{"compound": "NbAu5", "space_group": "Cmmm", "system": "-2.4% uniaxial strain along [001]", "method": "r²SCAN+D3(BJ)", "volume per atom [Å3/atom]": 17.3}
{"compound": "Ge3Si2C", "space_group": "I-4m2, #119", "method": "DFT-PBEsol", "volume per atom [Å3/atom]": 17.9}
{"compound": "Nb4GeC2Sb", "space_group": "P-6m2", "method": "OFR2", "volume per atom [Å3/atom]": 14.9}
{"compound": "MoPt", "space_group": "P4/nmm, #129", "method": "DFT-PBEsol", "volume per atom [Å3/atom]": 15.1}
{"compound": "SrH2PbO2BrCl", "space_group": "Cm, #8", "method": "rMS-RPBEl", "volume per atom [Å3/atom]": 20.7}
{"compound": "orthorhombic KCN", "space_group": "Pmmn, #59", "method": "PET-OMat-S+D3(BJ) (machine-learned potential)", "volume per atom [Å3/atom]": 22.5}
{"compound": "TiTa2V3N6", "space_group": "P3m1, #156", "method": "optPBE-vdW", "volume per atom [Å3/atom]": 9.7}
{"compound": "Zn6TiO8", "space_group": "Fm-3m", "system": "+1.5% uniaxial strain along [111]", "method": "rigid-ion Morse (force field)", "volume per atom [Å3/atom]": 10.0}
{"compound": "SnS", "space_group": "Pnma, #62", "system": "-1.2% uniaxial strain along [001]", "method": "DFT (r2SCAN)", "remark": "doubtful: it relaxed to a cell whose proportions differ from the given one's by over 8%", "volume per atom [Å3/atom]": 25.5, "experiment": "unstrained SnS (Pnma): volume 24.31 Å³/atom (diffraction)"}
{"compound": "PdIrGeSi", "space_group": "Cmmm, #65", "method": "SevenNet-l3i5 (machine-learned potential)", "remark": "doubtful: it relaxed to a cell whose proportions differ from the given one's by over 8%", "volume per atom [Å3/atom]": 15.3}
{"compound": "WRhCu4", "space_group": "F-43m, #216", "method": "PET-OMAD-S (machine-learned potential)", "volume per atom [Å3/atom]": 12.1}
{"compound": "TlMgCuS2", "space_group": "P2/c", "system": "at 1.5 GPa", "method": "DFT-PBEsol", "volume per atom [Å3/atom]": 21.1}
{"compound": "K2CaCl4", "space_group": "C2/m, #12", "system": "-1% biaxial strain in the (010) plane", "method": "DFT (LDA)", "volume per atom [Å3/atom]": 25.4}
{"compound": "Ti2GeN", "space_group": "P63/mmc", "method": "SevenNet-l3i5 (machine-learned potential)", "volume per atom [Å3/atom]": 12.9}
{"compound": "TiPtGa", "space_group": "P6_3/mmc, #194", "method": "DFT (r2SCAN)", "volume per atom [Å3/atom]": 15.2}
{"compound": "Hf2ZnGa3", "space_group": "R-3m, #166", "method": "r²SCAN+SOC", "volume per atom [Å3/atom]": 16.4}
{"compound": "SrAu2MgGe", "space_group": "Imm2", "method": "DFT-PBEsol", "volume per atom [Å3/atom]": 21.7}
{"compound": "CsAuMgTe2", "space_group": "Cmme, #67", "method": "SevenNet-0 (machine-learned potential)", "volume per atom [Å3/atom]": 38.6}
{"compound": "ScAl3N4", "space_group": "Amm2, #38", "system": "at 4 GPa", "method": "MACE-MPA-0 (machine-learned potential)", "volume per atom [Å3/atom]": 11.4}
{"compound": "perovskite-type LaRh3B", "method": "BLYP", "volume per atom [Å3/atom]": 16.6, "experiment": "volume 15.27 Å³/atom (diffraction)"}
{"compound": "ZrZnGa2", "space_group": "P4/mmm", "system": "at 1.5 GPa", "method": "HSE12s+SOC", "volume per atom [Å3/atom]": 16.5}
{"compound": "MgLaPd2Ga", "space_group": "I-4m2, #119", "method": "MS2", "volume per atom [Å3/atom]": 20.1}
{"compound": "CsY2TlSe4", "space_group": "P-6m2, #187", "system": "+0.5% uniaxial strain along [0001]", "method": "DFT-PBEsol", "volume per atom [Å3/atom]": 29.5}
{"compound": "LaScO3", "space_group": "R-3, #148", "method": "DFT (r2SCAN)", "volume per atom [Å3/atom]": 14.4, "experiment": "LaScO3 (Pnma): volume 13.31 Å³/atom (diffraction)"}